DFT results

tetragonal Ta<sub>5</sub>Mn<sub>3</sub> [No. 123] | r2SCAN-L (remark: doubtful) | k at 589 nm 4.031
tetragonal Pt<sub>2</sub>CoMo [No. 123] | WC | net magnetic moment μ 0.2 Bohr magnetons per atom
Ga4AlInN6 [Cmmm], uniaxially strained by -1.6% along [001] | GLLB-SC | computed E<sub>gap</sub> 1.1 eV
Sc4SnSb2Se [I-42m] | PBEsol (remark: doubtful) | CBM effective mass 1.34 m0
4Hb-TaS2 [P63/mmc], +1% biaxial strain in the (0001) plane | LDA | DOS within ~0.4 eV of E<sub>F</sub> 0.542 states/eV per atom
tetragonal PtCr [No. 123] | PBEsol | volume per atom 13 Å^3/atom
triclinic C<sub>18</sub>H<sub>14</sub>O<sub>2</sub>S<sub>2</sub> [No. 2] | rVV10 | volume per atom 10 Å^3/atom; vs lab value: volume 10.94 Å³/atom (293 K, diffraction)
LaVS4 [I41/a] | PBEsol | second-order elastic constant C<sub>33</sub> 91.21 GPa | second-order elastic constant C<sub>44</sub> 18.19 GPa | ν<sub>H</sub> 0.402 | longitudinal sound velocity v<sub>l</sub> (polycrystalline) 4.712 km/s | polycrystalline transverse sound velocity 1.905 km/s | Debye characteristic temperature from elastic data 226.4 K
rhombohedral copper [No. 166] | OFR2 | volume per atom 11 Å^3/atom; vs lab value: Cu (Fm-3m): volume 11.79 Å³/atom (293 K, diffraction)
Co2Ga2Se5 [P-3m1], on the lattice of Mn2Ga2Se5 | LDA | net magnetic moment μ 0.1 Bohr magnetons per atom
Ca2Ni3 [P-3m1], on the lattice of Sr2Ni3 | PBEsol | DOS within ~0.2 eV of E<sub>F</sub> 0.945 states/eV per atom
rhombohedral AlCr<sub>2</sub>ScO<sub>6</sub> [No. 146], uniaxially strained by +0.8% along [0001] | HSE06+BSE | binding energy E<sub>b</sub> of the lowest-energy direct exciton 2.281 eV
hexagonal In<sub>2</sub>Mg<sub>2</sub>O<sub>5</sub> [No. 194] | HSE12s | computed direct band gap 3.404 eV | harmonic mean of the directional hole effective masses 3.046 m0
tetragonal dinickel phosphide [No. 140] | LDA | DOS within ~0.2 eV of E<sub>F</sub> 0.582 states/eV per atom
β-quartz-type aluminium phosphate | GW (G0W0@HSE06) | computed E<sub>gap</sub> 9.3 eV; vs lab value: AlPO4 (phase not stated): optical gap 8.1 eV
hexagonal AlSc<sub>5</sub> [No. 189] | r2SCAN | DOS within ~0.2 eV of E<sub>F</sub> 1.560 states/eV per atom